LDA gives the (112̄0) face of ordered Zr₀.₅Ti₀.₅Ge (R3̄m) (t_film = 7.6 Å) a work function of 4.61 eV.
LDA predicts that an isolated sheet of orthorhombic WTe₂ (layer count 2) has a work function of 4.64 eV. Measurements on WTe2 (Pmn21) find a work function of 4.9 eV ((001) face, laser ARPES).
LDA gives an isolated sheet of YCI (C2/m) (layer count 2) a work function of 4.66 eV.
r2SCAN gives the (100) face of AlSb (I4̄m2) (t_film = 10.9 Å) a work function of 4.22 eV. Measurements on AlSb (zincblende, F-43m) find a work function of 4.86 eV.
PBE predicts that the (001) surface of IrO2 (Pa-3) (4.9 Å film) has a work function of 5.49 eV.
r²SCAN+rVV10 predicts that a sheet of graphite (C) (P63/mmc) (4 layers) (remark: doubtful) has a work function of 4.36 eV. Measurements on C (P63/mmc) find a work function of 4.8 eV (film, 7 layers, Kelvin probe force microscopy in ultra-high vacuum).
PBEsol predicts that the (010) face of PtPdSi₂ (Pmc2₁) (t_film = 18.2 Å) has a work function of 4.86 eV.
PBEsol gives a (112̄0)-oriented film of PdAu (approx. thickness: 7 Å, orientation: {110} (parent cubic basis), substitution: Ni for outermost Pd) a work function of 5.05 eV.
r2SCAN gives a (0001) film of Ti (about 9 Å thick, with Ta for the outermost Ti) a work function of 4.99 eV.
PBEsol predicts that the (010) surface of CSi4 (C2/m) (3.5 Å film) has a work function of 4.60 eV.
PBEsol predicts that the (11-20) surface of O3-type NaCrS2 (R-3m) (5.3 Å film) has a work function of 3.82 eV.
PBE gives the (110) face of Fe₂CoNi (P4/mmm) (t_film = 6.2 Å) a work function of 4.77 eV.